Pb5SSe4 in C2/m, Al_Pb (site 1 of 3), 1 in 15
functional: r2SCAN meta-GGA
lattice constant a: 7.476 Å
lattice constant b: 4.305 Å
lattice constant c: 17.72 Å
mean distance from the doped site to its 6 nearest neighbours: 2.663 Å
change in volume per atom: -2.282 %

TiNbRu2 in P4/mmm
functional: DFT (PBEsol)
lattice constant a: 3.057 Å
lattice constant c: 6.311 Å
density: 9.657 g/cm³
mean distance to the nearest neighbour: 2.651 Å
shortest distance between two atoms: 2.625 Å

HfTiSi2 in Pmc2_1
functional: DFT (PBE)
lattice constant a: 3.719 Å
lattice constant b: 5.143 Å
lattice constant c: 6.748 Å

NiClI in R3m
functional: PBE+D3(BJ)
lattice constant a: 3.706 Å
lattice constant c: 18.02 Å
density: 5.137 g/cm³
mean distance to the nearest neighbour: 2.535 Å
mean spacing of the layers: 6.006 Å

Ga4Al2SbAs5 in P3m1, Be substituting for Al (site 2 of 2), 12.5% Be
functional: DFT (PBEsol)
lattice constant a: 4.020 Å
lattice constant c: 20.02 Å
mean distance from the doped site to its 4 nearest neighbours: 2.296 Å
change in volume per atom: -1.586 %

HfNbCN in P4/mmm, under +1.5% of biaxial strain in the (001) plane (on the ordered crystal's own axes)
functional: DFT (PBEsol)
lattice constant a: 3.199 Å
lattice constant c: 4.487 Å

MgCdZn2O4 in Pm
functional: DFT-LDA
lattice constant a: 5.291 Å
lattice constant b: 3.273 Å
lattice constant c: 11.49 Å
density: 5.534 g/cm³
mean distance to the nearest neighbour: 1.970 Å
β of the conventional cell: 90.49 °

ZrPtSi2 in Pmn2_1
functional: DFT (PBEsol)
lattice constant a: 4.064 Å
lattice constant b: 5.749 Å
lattice constant c: 5.294 Å

NiCo2S4 in I4_1/amd
functional: DFT (PBEsol)
lattice constant a: 6.497 Å
lattice constant c: 9.205 Å

HgSiCSe, 2D form, under +1.5% of biaxial strain in its plane
functional: DFT (PBE)
lattice constant a: 3.903 Å
height between the outermost atoms: 3.252 Å

layered LiMoO2 in R-3m
functional: DFT (PBEsol)
lattice constant a: 2.758 Å
lattice constant c: 16.01 Å
density: 6.374 g/cm³
mean distance to the nearest neighbour: 2.062 Å
shortest distance between two atoms: 2.046 Å
experimental value: a = 2.866, c = 15.474 Å (neutron powder diffraction)

Ti3W3Ir2 in Pmm2, Ta_W (site 1 of 2), 8.33% Ta
functional: r2SCAN meta-GGA
lattice constant a: 4.947 Å
lattice constant b: 5.042 Å
lattice constant c: 4.984 Å
mean distance from the doped site to its 14 nearest neighbours: 2.918 Å
change in volume per atom: 0.430 %

Al2SeS in P-6m2
functional: PBE+D3(BJ)
lattice constant a: 3.639 Å
lattice constant c: 15.97 Å

PtPdSe3S in P2_1
functional: rev-vdW-DF2
lattice constant a: 5.814 Å
lattice constant b: 5.678 Å
lattice constant c: 7.906 Å

GeSi2C2Sn in P3m1, B_C (next to 4 Si), 1 in 8
functional: r2SCAN meta-GGA
lattice constant a: 3.507 Å
lattice constant c: 8.824 Å
mean distance from the doped site to its 4 nearest neighbours: 2.075 Å
change in volume per atom: 0.893 %

Pt2SSe2Te in Cm
functional: DFT (PBEsol)
lattice constant a: 11.86 Å
lattice constant b: 3.781 Å
lattice constant c: 6.540 Å

NbW2S4Se2 in Cm
functional: PBE+D3(BJ)
lattice constant a: 12.16 Å
lattice constant b: 3.254 Å
lattice constant c: 9.667 Å
β of the conventional cell: 120.1 °

epsilon-W2C, P_C (site 1 of 2), 1 in 9
functional: DFT (PBE)
lattice constant a: 5.337 Å
lattice constant c: 4.788 Å
mean distance from the doped site to its 6 nearest neighbours: 2.348 Å
change in volume per atom: 4.021 %

Ca3Au3PSb2 in P-6, S_Sb (next to 6 Au and 3 Ca), 8.33% S
functional: DFT (PBEsol)
lattice constant a: 7.283 Å
lattice constant c: 4.278 Å
mean distance from the doped site to its 9 nearest neighbours: 2.915 Å
change in volume per atom: -0.400 %

hcp Zr
functional: DFT (PBEsol)
lattice constant a: 3.183 Å
lattice constant c: 5.117 Å
experimental value: a = 3.23, c = 5.13 Å (hexagonal)

HfZr2TiS8 in Amm2
functional: PBE+D3(BJ)
lattice constant a: 3.575 Å
lattice constant b: 9.961 Å
lattice constant c: 14.83 Å
density: 4.183 g/cm³
mean distance to the nearest neighbour: 2.425 Å
mean spacing of the layers: 7.416 Å

alpha-LiAlO2
functional: DFT (PBEsol)
lattice constant a: 2.803 Å
lattice constant c: 14.19 Å
density: 3.401 g/cm³
mean distance to the nearest neighbour: 1.962 Å
mean distance from Al to its 6 nearest neighbours: 1.915 Å
experimental value: a = 2.799, c = 14.18 Å, density 3.4 g/cm³ (α, theoretical density)

Si3GeO8 in C2
functional: DFT (PBE)
lattice constant a: 7.187 Å
lattice constant b: 7.179 Å
lattice constant c: 7.086 Å

cubic Li3Sb, Pb_Li (next to 8 Li), 4.17% Pb
functional: DFT (PBE)
lattice constant a: 6.653 Å
mean distance from the doped site to its 8 nearest neighbours: 2.919 Å
change in volume per atom: 4.492 %